DFT results

According to r2SCANh, Mg5SSe4 (R3m) has a volume of 25.4 Å³/atom.
According to PBEsol, Co3NiRu4 (Im-3m) has a lowest optical phonon at the zone centre (negative if imaginary) of -187.9 cm⁻¹.
At the LAK level, Zr3N4 (R-3m) (remark: doubtful: it includes the strain energy of another functional's geometry) shows a formation energy of -1.72 eV/atom.
At the r²SCAN level, Lu3YO6 (P3m1) (remark: without LO-TO splitting) shows a highest zone-center phonon frequency of 557 cm-1.
According to mBJ, LiNbIrTl (F-43m) has a hole mass (harmonic mean over directions) of 0.282 m_e.
At the r²SCAN level, Fe7Pd (R-3m) shows a net magnetic moment of 2.48 μB/atom.
At the r²SCAN level, Pb₂SSe (I4₁/amd) (under 2 GPa pressure) (remark: without LO-TO splitting) shows a highest zone-center phonon frequency of 185 cm-1.
According to PBEsol, Lu₄PAsBiSb (P2/m) has a density of states within about 0.2 eV of the Fermi level of 0.193 states/eV per atom, a shear modulus (Hill average) of 46.36 GPa, a Young's modulus (Hill average) of 115.9 GPa, a Poisson's ratio (Hill average) of 0.249, a longitudinal speed of sound in a polycrystal of 3.777 km/s and a transverse speed of sound in a polycrystal of 2.182 km/s.
According to PBEsol, Ta4CuAg2 (Cmmm) has a density of states within about 0.2 eV of the Fermi level of 0.800 states/eV per atom, a shear modulus (Hill average) of 78.76 GPa, a Young's modulus (Hill average) of 208.4 GPa, a Poisson's ratio (Hill average) of 0.323, a longitudinal speed of sound in a polycrystal of 4.557 km/s and a transverse speed of sound in a polycrystal of 2.330 km/s.
According to r²SCAN, Sn₆STe₅ (P3̄m1) (remark: without LO-TO splitting) has a highest zone-center phonon frequency of 182 cm-1.
According to r²SCAN, PdAuNiIn (Pmmm) has a volume of 15.6 Å³/atom.
At the SCC-DFTB (tight binding) level, hexagonal diamond Si (P63/mmc) (+1.5% biaxial strain in the (0001) plane) shows an energy relative to the unstrained cell of 6.293 meV/atom and a mean in-plane stress, positive in tension of 3.234 GPa.
At the PBEsol level, GaAlN₂ (Cm) (+2.25% [100] uniaxial strain) shows a static dielectric constant of 9.7.
According to PBEsol, AgAuICl (Cm) has a lowest optical phonon at the zone centre (negative if imaginary) of 23.87 cm⁻¹, a mean electronic relative permittivity of 4.637 and a long-wavelength refractive index (mean over directions) of 2.153.
According to rVV10, Zr₃Sn₂S₅Se₅ (P3m1) has a bulk modulus of 36 GPa.
According to PBEsol, TaMo₂N (C2/m) has a formation energy of -0.46 eV/atom.
According to r²SCAN, LaCu2P2 (P-3m1) has a density of states within about 0.2 eV of the Fermi level of 0.575 states/eV per atom, a Drude plasma energy (mean over directions) of 4.137 eV, a Drude plasma energy (in the basal plane) of 4.214 eV, a Drude plasma energy (along c) of 3.979 eV, a resistivity times mean free path, ρλ (mean over directions) of 13.74 10⁻¹⁶ Ω m² and a resistivity times mean free path, ρλ (in the basal plane) of 13.75 10⁻¹⁶ Ω m².
At the PBEsol level, ScAgO₂ (P6₃/mmc) (+1% biaxial strain in (0001), no Poisson relaxation) shows a mean distance to the nearest neighbour of 2.077 Å, a shortest distance from O to its first shell of neighbours of 2.063 Å and a longest distance from O to its first shell of neighbours of 2.117 Å.
At the LDA level, Ni₅Sn (Cmmm) shows a density of states within about 0.2 eV of the Fermi level of 1.334 states/eV per atom.
According to HISS+SOC, BaNiO3 (P63mc) (+2.4% uniaxial strain along [1-100], other dimensions held) (remark: doubtful: the cells may differ in a second way, such as a distortion that only some of them made, so their differences needn't come from the stated change) has a computed smallest direct gap of 3.684 eV.
According to r²SCAN, CdZnSn₂Sb₄ (I4̄) (remark: without LO-TO splitting) has a highest zone-center phonon frequency of 187 cm-1.
At the HSE06 level, CrAlCl₆ (R3̄) shows a largest spin moment on one atom of 2.890 μB.
As measured, ScVO4 (zircon, I41/amd) has a bulk modulus of 178 GPa (300 K, high-pressure powder XRD). According to r²SCAN, scandium vanadate (ScVO₄) (P2/c) has a bulk modulus of 164 GPa.
At the rVV10 level, Tl₃VSe₄ (I4̄3m) shows a volume of 30.1 Å³/atom.